First-principles data

At the r2SCAN+D3(BJ) level, ceria (CeO2) (Fm-3m) (+4.5% shear strain between [001] and [110]) (remark: without LO-TO splitting) shows an ω_max(Γ) of 442 1/cm. Measurements on unstrained CeO2 (fluorite, Fm-3m) find a highest zone-centre phonon of 465 cm⁻¹.

According to DFT (r2SCAN), V5Mg (Cmmm) (on the lattice of V5Al) (remark: without LO-TO splitting) has an ω_max(Γ) of 420 1/cm.

At the DFT-PBEsol level, the calcium gallium nitride Ca3GaN3 (P4/mmm) (remark: without LO-TO splitting) shows an ω_max(Γ) of 802 1/cm.

According to DFT (r2SCAN), the rubidium magnesium indium chloride RbMgInCl6 (P312) (remark: without LO-TO splitting) has an ω_max(Γ) of 301 1/cm.